Calculated properties

r²SCAN predicts that monoclinic TiTa2C3 [C2/m] has a lattice constant a of 5.414 Å, a lattice constant b of 9.379 Å, a lattice constant c of 3.128 Å, a density of 11.42 g/cm³, a mean distance to the nearest neighbour of 2.198 Å and a mean distance from Ti to its 6 nearest neighbours of 2.202 Å. r²SCAN predicts that tetragonal Ti8CuRuRh2 [I4/mmm] (remark: without LO-TO splitting) has a top optical phonon of 332 cm-1. PET-OMat-S (machine-learned potential) gives β-Bi2Ti4O11 (-1% biaxial strain in the (001) plane) a volume of 12.5 Å³/atom. Experiment gives unstrained Bi2Ti4O11 (C2/m) a volume of 12.24 Å³/atom (diffraction). r²SCAN gives orthorhombic Ni3S [Cmcm] (on the lattice of Pd3S) a theoretical band gap of 0.00 eV. SCAN predicts that tetragonal ordered GaAs0.25P0.5Sb0.25 [I-4] (remark: doubtful: it includes the strain energy of another functional's geometry) has an energy of formation of -0.33 eV/atom. GGA-PBEsol gives monoclinic ordered PbMgSe0.5S0.5Te [Pm] a bulk modulus of 48 GPa. r²SCAN gives monoclinic ordered MgS0.6Se0.4 [Cm] (-1.2% biaxial strain in the (001) plane) an energy relative to the unstrained cell of 1.507 meV/atom and a mean in-plane stress, positive in tension of -0.842 GPa. GGA-PBEsol gives trigonal Cu2Co [P-3m1] a density of 9.294 g/cm³, a mean distance to the nearest neighbour of 2.403 Å, a lattice constant a of 3.974 Å, a lattice constant c of 4.860 Å and a mean distance from the Cu site to its 8 nearest neighbours of 2.430 Å. vdW-DF3-opt2 gives hexagonal CsAgTe [P-6m2] a lowest optical phonon at the zone centre (negative if imaginary) of 57.83 cm⁻¹. r²SCAN+D3(BJ) predicts that monoclinic GeTiO4 [Cc] has an energy of formation of -2.44 eV/atom. SevenNet-0 (machine-learned potential) predicts that monoclinic ordered Ga0.4Al0.6As [Cm] (-0.8% uniaxial strain along [100]) (remark: without LO-TO splitting) has a top optical phonon of 321 cm-1. MACE-MPA-0 (machine-learned potential) predicts that orthorhombic Rb4HCl3 [Cmmm] has a volume of 35.0 Å³/atom. HSE06 gives CsBrF2 [R-3m] (-0.75% biaxial strain in the (0001) plane) a theoretical band gap of 4.75 eV. r²SCAN+D3(BJ)-ATM gives tetragonal MoPt3Zn2 [P4/mmm] a density of states within about 0.2 eV of the Fermi level of 0.433 states/eV per atom. TPSSh predicts that zircon (ZrSiO4) has a theoretical smallest direct gap of 6.090 eV. r²SCAN+SOC gives monoclinic Na2TiCrSe4 [P2/m] (remark: doubtful) a density of states within about 0.2 eV of the Fermi level of 0.379 states/eV per atom. PET-OMAD-S (machine-learned potential) gives orthorhombic ordered WSi0.75Ge1.25 [Imm2] a volume of 14.3 Å³/atom. r²SCAN gives tetragonal ZnAl2Se4 [P-42m] (+0.75% uniaxial strain along [110]) a lowest optical phonon at the zone centre (negative if imaginary) of 87.58 cm⁻¹, a mean electronic relative permittivity of 5.683 and a long-wavelength refractive index (mean over directions) of 2.384. r²SCAN gives AuAgCl6 [P312] a lowest optical phonon at the zone centre (negative if imaginary) of 46.98 cm⁻¹. HSE06 predicts that TiNbMoAl [P4mm] has a density of states within about 0.2 eV of the Fermi level of 0.322 states/eV per atom and a mean Fermi velocity of 3.304 10⁵ m/s. SOGGA predicts that monoclinic HfZnIn2 [C2/m] has a theoretical band gap of 0.00 eV. GGA-PBEsol gives tetragonal SrLa2Cu [P4mm] (on the lattice of SrLa2Ag) a theoretical band gap of 0.00 eV. r²SCAN predicts that tetragonal ZrCo2Si2 [I4/mmm] has a phonon-limited resistivity at 300 K of 12.1 μΩ cm. PET-OMat-S (machine-learned potential) gives trigonal In2Ga4N3Sb3 [P3m1] (remark: without LO-TO splitting) a top optical phonon of 571 cm-1. SCAN+rVV10 gives trigonal ordered NbS0.75Se1.25 [P3m1] a volume of 21.4 Å³/atom. GGA-PBEsol gives tetragonal Sn2PbSSeTe [I4mm] a theoretical band gap of 0.00 eV. HSE06 predicts that Ir3Ga [Cmmm] has a density of states within about 0.2 eV of the Fermi level of 0.427 states/eV per atom and a mean Fermi velocity of 7.177 10⁵ m/s. PBEsol on HSE06 bands + spin-orbit coupling gives rutile GeO2 (+1.5% shear strain between [001] and [100]) an electron mobility at 300 K (mean over directions) of 433.0 cm²/(V s). GGA-PBEsol gives hexagonal Ga2C [P63/mmc] an energy of formation of 0.46 eV/atom. LDA predicts that tetragonal MgCN2 [I-4m2] (remark: without LO-TO splitting) has a top optical phonon of 2147 cm-1. r²SCAN gives trigonal MgCd2S3 [P-3m1] (-0.5% biaxial strain in the (0001) plane) a lattice constant a of 3.782 Å, a lattice constant c of 9.363 Å, a density of 4.945 g/cm³, a mean distance to the nearest neighbour of 2.667 Å, a shortest distance from Mg to its first shell of neighbours of 2.624 Å and a longest distance from Mg to its first shell of neighbours of 2.624 Å. LDA (VWN) predicts that rhombohedral WAl5 [R32] (+1.2% uniaxial strain along [1-100]) has a density of states within about 0.2 eV of the Fermi level of 0.263 states/eV per atom.